Formula & Space group & System & Method & Remark & Result & experiment \\
\hline
UCdO4 & Cmmm & +2.4% uniaxial strain along [001], other dimensions held & DFT-r2SCAN & - & lowest optical-branch frequency at the BZ center (negative for an imaginary mode) 101.6 cm⁻¹; orientationally averaged electronic relative permittivity ε$_{r}$,∞ 4.888; long-wavelength index of refraction (isotropic average) 2.211 & - \\
NbCo2 & P63/mmc & - & DFT-PBEsol & - & total magnetic moment per atom 0.3 μB per atom & - \\
Cu$_{8}$Pb & I4/mmm & - & DFT (LDA) & - & density of states within about 0.2 eV of the Fermi energy 0.290 states/eV per atom & - \\
Co$_{2}$Pt$_{5}$Ni$_{3}$ & C2/m & - & DFT-PBEsol & - & volume per atom 13 Å3/atom & - \\
HfRh & Pmma & lattice fixed to that of NbRh & DFT-r2SCAN & - & density of states within about 0.4 eV of the Fermi energy 0.633 states/eV per atom & - \\
ordered Hf$_{0.5}$Ti$_{0.5}$S$_{0.5}$Se$_{1.5}$ & Pm & - & r²SCAN+rVV10 & - & length of lattice vector a 6.072 Å; b-axis length 3.624 Å; lattice constant c 6.270 Å; D$_{calc}$ 5.962 g cm⁻³; average nearest-neighbour interatomic distance 2.524 Å; angle between the a and c axes of the conventional cell 90.07 ° & - \\
C10F8 & P21/c & - & HSE06+D3(BJ) & - & calculated energy gap 4.0 eV & - \\
Nb$_{3}$CoNi$_{2}$Si$_{3}$ & P3m1 & (0001) biaxial strain, ε = +0.5% & DFT-PBEsol & - & total energy per atom referenced to zero strain 0.559 meV/atom; avg. in-plane stress (+ = tension) 1.353 GPa & - \\
Sc$_{2}$Te$_{3}$ & Fddd & at 0.5 GPa & DFT-r2SCAN & - & volume per atom 30 Å3/atom & Sc2Te3 (Fddd) at ambient pressure: volume = 29.41 Å³/atom (298 K, diffraction) \\
trigonal sodium lithium zinc selenide NaLiZnSe2 & P3m1 & - & DFT-r2SCAN & - & formation energy from the elements -1.2 eV atom⁻¹ & - \\
Co3Rh5 & P4/mmm & - & BEEF-vdW & doubtful: it includes the strain energy of another functional's geometry & formation energy from the elements 0.1 eV atom⁻¹ & - \\
Mg2MnGa3 & R-3m & - & DFT-r2SCAN & - & formation energy from the elements -0.2 eV atom⁻¹ & - \\
CsK$_{2}$Ag$_{3}$C$_{6}$ & C2/m & on the lattice of RbK2Ag3C6 & DFT-PBEsol & - & orientationally averaged effective hole mass (harmonic average) 0.921 m_0 & - \\
TaCoSe$_{5}$ & Cmcm & +1.5% strain applied along the [100] axis & PBEsol+DMFT & - & calculated energy gap 0.0 eV & - \\
Ni3Co & P63/mmc & +1.2% biaxial strain in the (0001) plane & PET-OMat-S (machine-learned potential) & - & total energy per atom referenced to zero strain 3.746 meV/atom; avg. in-plane stress (+ = tension) 4.481 GPa & - \\
Ti4MoSi3 & Cmmm & at 6 GPa & PET-OMAD-S (machine-learned potential) & - & volume per atom 14 Å3/atom & - \\
AgAlSTe & Cc & P1 chemical order, 67% hetero-pairs & SevenNet-l3i5 (machine-learned potential) & - & volume per atom 26 Å3/atom & - \\
Ca$_{2}$Ni$_{3}$ & P$\bar{3}$m1 & - & DFT-r2SCAN & - & incompressibility 45 GPa & - \\
ScAgSe$_{2}$ & P3m1 & - & DFT-HSE06 & - & volume per atom 24 Å3/atom & - \\
Ce$_{2}$CuRuSi$_{2}$ & P$\bar{4}$m2 & (001) biaxial strain, ε = +0.75% & DFT-PBEsol & - & spin polarization near the Fermi level 39.07 %; largest on-site spin moment 0.408 Bohr magnetons; total energy per atom referenced to zero strain 0.664 meV/atom; avg. in-plane stress (+ = tension) 0.803 GPa & - \\
Ti$_{3}$Ag$_{3}$Ir$_{2}$ & R$\bar{3}$m & - & HSE12s & - & density of states within about 0.2 eV of the Fermi energy 0.602 states/eV per atom & - \\
NdCN$_{2}$F & Cmcm & - & SevenNet-0 (machine-learned potential) & - & formation energy from the elements -1.7 eV atom⁻¹ & - \\
VIn$_{2}$AlO$_{6}$ & R3 & - & HSE12s & - & total magnetic moment per atom 0.2 μB per atom & - \\
CuGa4AlTe8 & P-42m & +1.5% uniaxial strain along [001] & Hartree-Fock & - & median of the energy distribution of optical transitions 10.16 eV & - \\
Ba$_{2}$CoPtN & P4/mmm & at 4 GPa & DFT-PBEsol & - & dilatation ΔV/V -4.913 % & - \\
TaPtNi$_{2}$ & P4/mmm & - & DFT-PBEsol & - & calculated energy gap 0.0 eV & - \\
Sr2MgTe3 & P-3m1 & P-3m1 order with 33% unlike pairs & SevenNet-0 (machine-learned potential) & - & volume per atom 34 Å3/atom & - \\
Ba$_{3}$NiO$_{4}$ & R$\bar{3}$c & +2% strain applied along the [0001] axis & DFT-PBEsol & - & volume per atom 18 Å3/atom & - \\
C$_{13}$H$_{6}$Te$_{12}$ & P$\bar{1}$ & - & PBEsol+D3(BJ) & - & calculated energy gap 0.0 eV & - \\
Hg2CuTi-type Mn$_{2}$CoGe & - & - & DFT-r2SCAN & doubtful: the run may have ended in a false, metastable or unconverged electronic or spin state & density of states within about 0.2 eV of the Fermi energy 0.451 states/eV per atom; ⟨v$_{F}$⟩ 4.241 10⁵ m/s; spin polarization near the Fermi level -18.34 %; largest on-site spin moment 3.845 Bohr magnetons; orbital contribution to the magnetic moment of the most magnetic element 0.011 Bohr magnetons & - \\
Nb$_{3}$SbO$_{8}$F$_{4}$ & Pmm2 & - & DFT-r2SCAN & - & volume per atom 15 Å3/atom & - \\
ordered Mg$_{0.25}$Cd$_{0.75}$O & Pmmm & - & AM05 & - & density of states within about 0.2 eV of the Fermi energy 0.085 states/eV per atom & - \\